compound & symmetry & system & theory & remark & result & lab value \\
\hline
HfRu$_{2}$Sb$_{2}$ & I4/mmm & - & PET-MAD-S 1.6 (machine-learned potential) & - & formation energy 0.07 eV per atom & - \\
NaCaLaBr$_{6}$ & P3 & - & TASK & doubtful & hole mass (harmonic mean over directions) 2.611 m_e & - \\
AlGaPBi & Cc & - & PBEsol & - & volume 25.3 Å³ per atom & - \\
InGaSSe & Cm & - & r2SCAN+D3(BJ) & - & electron effective mass 0.15 electron masses & - \\
FeB & Cmcm & (001) in-plane biaxial strain of +2.4%, no out-of-plane cell relaxation & r2SCAN & - & density of states within about 0.2 eV of the Fermi level 0.481 states/eV per atom; mean Fermi velocity 3.625 10⁵ m/s; spin polarisation near the Fermi level -48.40 %; largest spin moment on one atom 2.167 μB; energy relative to the unstrained cell 16.81 meV/atom; mean in-plane stress, positive in tension 12.79 GPa & unstrained FeB (Pnma): ordered moment = 1.1 μB (for Fe, 4 K, magnetisation) \\
marcasite-type RuAs$_{2}$ & Pnnm & uniaxial strain ∥ [001]: +3% & PBEsol & without LO-TO splitting & highest zone-center phonon 302 cm⁻¹ & - \\
MgInAlTe$_{4}$ & I$\bar{4}$ & - & WC & - & calculated band gap 1.47 eV & - \\
Cd$_{2}$SiO$_{4}$ & C2/m & - & HSE06 & - & volume 10.9 Å³ per atom & - \\
CaZnSn & P6$_{3}$mc & - & MS2 & - & density of states within about 0.2 eV of the Fermi level 0.124 states/eV per atom & - \\
TiZrTa$_{2}$Si$_{2}$ & I4mm & - & PBEsol & - & bulk modulus 164 GPa & - \\
Sr$_{2}$ScNbO$_{6}$ & Fm$\bar{3}$m & - & DD-r2SCANH & - & calculated smallest direct gap 5.012 eV & - \\
InCu$_{3}$O$_{2}$ & R$\bar{3}$m & under 15 GPa & BLYP & - & density of states within about 0.2 eV of the Fermi level 0.136 states/eV per atom & - \\
orthorhombic tridymite (SiO$_{2}$) & C222$_{1}$ & (100)-plane biaxial strain: -2% & r2SCAN & - & calculated band gap 6.43 eV & unstrained SiO2 (amorphous, fused silica): band gap = 9.0 eV (298 K) \\
InAl2NAs2 & Cm & at 8 GPa & HSE06 & - & calculated band gap 0.00 eV & - \\
RhPt$_{2}$Sn & P4/mmm & - & HSE06 & - & bulk modulus 231 GPa & - \\
In$_{4}$GaP$_{4}$As & Imm2 & - & SOGGA & - & calculated band gap 0.51 eV & - \\
Rb$_{2}$ScCl$_{5}$ & P4/mmm & - & HSE06+BSE & - & binding energy of the lowest direct exciton 1.754 eV; energy of the lowest bright exciton 3.478 eV; refractive index at 589 nm with excitons 1.797 & - \\
ordered Ta$_{0.5}$Nb$_{0.5}$Mo$_{5}$ & C2/m & - & PBEsol & - & density of states within about 0.4 eV of the Fermi level 0.542 states/eV per atom; shear modulus (Hill average) 117.3 GPa; Young's modulus (Hill average) 306.9 GPa; highest zone-centre vibration of the computed cell 273.6 cm⁻¹; energy of mixing from NbMo5 and TaMo5 in the Cmmm structure 0.022 meV/atom; Poisson's ratio (Hill average) 0.308 & - \\
WNi$_{4}$ & I4/m & - & r2SCAN & - & density of states within about 0.4 eV of the Fermi level 0.966 states/eV per atom; highest zone-centre vibration of the computed cell 270.4 cm⁻¹ & - \\
Cs2LiIrBr6 & P-3m1 & - & PET-OMat-S (machine-learned potential) & - & lowest optical phonon at the zone centre (negative if imaginary) 33.65 cm⁻¹ & - \\
Ag$_{2}$HgSiSe$_{4}$ & Pmn2$_{1}$ & - & r2SCAN & - & formation energy -0.33 eV per atom & - \\
CdV$_{2}$Te$_{4}$ & C2/m & - & MACE-MPA-0 (machine-learned potential) & - & lowest optical phonon at the zone centre (negative if imaginary) 43.44 cm⁻¹ & - \\
ordered Hf$_{2}$In$_{0.5}$Al$_{0.5}$ & P$\bar{6}$m2 & - & r2SCAN & - & density 11.46 g/cm³; mean distance to the nearest neighbour 2.853 Å; lattice constant a 4.908 Å; lattice constant c 5.944 Å; mean distance from the Hf site to its first shell of neighbours 3.119 Å & - \\
HgCN$_{2}$ & P2$_{1}$/c & uniaxial strain ∥ [001]: +2.4% & DD-RSH-CAM & - & calculated band gap 4.08 eV & - \\
Mg$_{3}$Au$_{3}$Ge & R$\bar{3}$m & - & mBEEF & - & volume 18.8 Å³ per atom & - \\
CaNi$_{2}$As$_{2}$ & P$\bar{3}$m1 & - & PBEsol & - & phonon-limited resistivity at 300 K 17.6 μΩ cm & - \\
Li$_{3}$InAl$_{2}$Se$_{6}$ & I$\bar{4}$ & - & PBEsol & - & lowest optical phonon at the zone centre (negative if imaginary) 42.43 cm⁻¹; mean electronic relative permittivity 5.446; long-wavelength refractive index (mean over directions) 2.334; birefringence (extraordinary less ordinary index) 0.066 & - \\
HfRuRhGa & F$\bar{4}$3m & (001)-plane biaxial strain: +1.5% & PET-OMat-S (machine-learned potential) & - & volume 15.7 Å³ per atom & - \\
NaAl$_{2}$S$_{3}$I & Cm & (001)-plane biaxial strain: -0.75% & PBEsol & - & lowest optical phonon at the zone centre (negative if imaginary) 36.27 cm⁻¹; mean electronic relative permittivity 4.095; long-wavelength refractive index (mean over directions) 2.024 & - \\
HgZn$_{2}$S$_{3}$ & R3m & - & r2SCAN & - & mean lattice thermal conductivity at 300 K 2.171 W/(m K); lattice thermal conductivity across the c axis at 300 K 2.695 W/(m K); lattice thermal conductivity along the c axis at 300 K 1.125 W/(m K); mean lattice thermal conductivity at 300 K with a single isotope of each element 2.228 W/(m K) & - \\
CaAgP & P6$_{3}$/mmc & - & r2SCAN & - & volume 20.9 Å³ per atom & CaAgP (P-62m): volume = 19.93 Å³/atom (diffraction) \\
Y3Au2Si & P4/mmm & - & HSE06 & - & density of states within about 0.2 eV of the Fermi level 0.486 states/eV per atom & - \\